Simulation summary

Calculations on AuCuGa2O4 (P-6m2) with hybrid DFT (HSE06) (remark: without LO-TO splitting) yield a maximum zone-center phonon frequency (no LO-TO splitting) of 750 cm^-1. Calculations on NbTlO4 (#13) with hybrid DFT (HSE06) yield a calculated band-gap energy of 3.62 eV. With r2SCAN-L, we obtain for LiCu6In (P-6m2) a calculated band-gap energy of 0.00 eV. Calculations on PtAu2 (#71) (lattice fixed to that of Rh2Pt) with DFT-PBEsol (remark: without LO-TO splitting) yield a maximum zone-center phonon frequency (no LO-TO splitting) of 205 cm^-1. With DFT (LDA), we obtain for AlLaTe2 (#6) a frequency of the lowest Γ-point optical mode (negative values denote imaginary frequencies) of 78.01 cm^-1. With EV93, we obtain for yttrium orthotantalate (#30) (lattice fixed to that of ScTaO4) a calculated lowest direct bandgap of 3.928 eV. Experimentally, unstrained YTaO4 (C2/c) has a band gap of 5.0 eV (transmittance). With vdW-DF3-opt2, we obtain for tetradymite-type Sb2SeTe2 (under 4 GPa pressure) a calculated band-gap energy of 0.00 eV. As measured, Sb2SeTe2 (R-3m) at ambient pressure has a band gap of 0.34 eV (296 K, optical transmission). Calculations on Hf2MoN3 (Immm) with DFT (r2SCAN) yield a cell volume per atom of 11.2 Å3/atom.